formula, symmetry, case, measured, theory, remark, result
Zr2Fe2In, "P4/mbm, no. 127", -, -, AM05, -, density of states N(E) averaged over approximately E_F ± 0.2 eV 0.970 states/eV per atom; spin polarisation near the Fermi level -17.31 %; maximum site-projected spin moment 1.540 μ_B
Ti6TlInN2, P4/mmm, -, -, TPSS, "doubtful: the average over energy may be far from the value at the Fermi level itself, and can even change the other way", density of states N(E) averaged over approximately E_F ± 0.2 eV 0.988 states/eV per atom
NbPt2Co, P4/mmm, -, -, vdW-DF-cx, -, density of states N(E) averaged over approximately E_F ± 0.2 eV 0.415 states/eV per atom; average electron speed at the Fermi level 2.791 10⁵ m/s
B19 MoPt, -, -1.5% biaxial strain in the (001) plane, -, r²SCAN+rVV10, -, density of states N(E) averaged over approximately E_F ± 0.2 eV 0.598 states/eV per atom; average electron speed at the Fermi level 4.318 10⁵ m/s
InGaAsSb, "P4/mmm, no. 123", at 0.5 GPa, -, optB88-vdW, -, density of states N(E) averaged over approximately E_F ± 0.2 eV 0.621 states/eV per atom; average electron speed at the Fermi level 7.654 10⁵ m/s
Nb2ZnAl3, R-3m, -, -, WC, -, density of states N(E) averaged over approximately E_F ± 0.2 eV 0.292 states/eV per atom
TiNiCu4Al2, Pmmm, "+2% biaxial strain in the (010) plane, other dimensions held", -, r²SCAN+rVV10, -, density of states N(E) averaged over approximately E_F ± 0.2 eV 0.566 states/eV per atom
SnTe3, "P4/nmm, no. 129", on the lattice of PbTe3, -, r2SCAN, doubtful, density of states N(E) averaged over approximately E_F ± 0.2 eV 0.464 states/eV per atom
MgTaO2, "C2/m, no. 12", -, -, PBEsol, doubtful: it relaxed to a cell whose proportions differ from the given one's by over 8%, density of states N(E) averaged over approximately E_F ± 0.2 eV 0.211 states/eV per atom; average electron speed at the Fermi level 6.831 10⁵ m/s
PuOs2Ge2, "I4/mmm, no. 139", -, -, r2SCAN, -, density of states N(E) averaged over approximately E_F ± 0.2 eV 0.768 states/eV per atom; spin polarisation near the Fermi level 22.92 %; maximum site-projected spin moment 5.132 μ_B
Nb3Ta5, P4/mmm, on the lattice of V3Ta5, -, PBEsol, -, density of states N(E) averaged over approximately E_F ± 0.2 eV 1.246 states/eV per atom
Nb3Ag, "Pm-3n, no. 223", -, -, r²SCAN-L, -, density of states N(E) averaged over approximately E_F ± 0.2 eV 1.481 states/eV per atom
Rh2Pd3, "R-3m, no. 166", -, -, LDA, -, density of states N(E) averaged over approximately E_F ± 0.2 eV 1.746 states/eV per atom
MgTiRh4Zn2, "P4/mmm, no. 123", -, -, PBEsol, -, density of states N(E) averaged over approximately E_F ± 0.2 eV 0.378 states/eV per atom; Hill shear modulus 82.10 GPa; aggregate Young's modulus Y (VRH) 214.6 GPa; elastic tensor component C11 311.9 GPa; elastic tensor component C12 106.1 GPa; elastic tensor component C13 144.3 GPa
Ir5Ni, "Amm2, no. 38", at 4 GPa, -, BLYP, -, density of states N(E) averaged over approximately E_F ± 0.2 eV 1.337 states/eV per atom
Heusler NbCo2Al, Fm-3m, -, ordered moment 0.67 μB (for Co), PBEsol+SOC, -, density of states N(E) averaged over approximately E_F ± 0.2 eV 0.384 states/eV per atom; maximum site-projected spin moment 0.990 μ_B; max. abs. orbital moment on a single atom 0.034 μ_B
ZrNbSe4, P2/m, -1.5% uniaxial strain along [001], -, LDA, -, density of states N(E) averaged over approximately E_F ± 0.2 eV 0.456 states/eV per atom
Zn3Lu4Ga, "P4/mmm, no. 123", -, -, r2SCAN, -, density of states N(E) averaged over approximately E_F ± 0.2 eV 0.572 states/eV per atom
SnHfReS6, "P3m1, no. 156", -, -, PBEsol+SOC, -, density of states N(E) averaged over approximately E_F ± 0.2 eV 0.284 states/eV per atom; maximum site-projected spin moment 0.764 μ_B; max. abs. orbital moment on a single atom 0.202 μ_B
Ge2SiC2, Ima2, -, -, PBEsol, -, density of states N(E) averaged over approximately E_F ± 0.2 eV 0.340 states/eV per atom
elemental antimony, "Im-3m, no. 229", at 4 GPa, -, r2SCAN, -, density of states N(E) averaged over approximately E_F ± 0.2 eV 0.561 states/eV per atom; average electron speed at the Fermi level 15.51 10⁵ m/s
NbPb2S5Se, P3m1, -, -, rev-vdW-DF2, -, density of states N(E) averaged over approximately E_F ± 0.2 eV 0.372 states/eV per atom
Mo2PtCo5, Amm2, -, -, PBEsol, -, density of states N(E) averaged over approximately E_F ± 0.2 eV 0.911 states/eV per atom; spin polarisation near the Fermi level -9.08 %; maximum site-projected spin moment 0.449 μ_B
Ni2CoAl3, "Cmmm, no. 65", -, -, r2SCAN, -, density of states N(E) averaged over approximately E_F ± 0.2 eV 0.548 states/eV per atom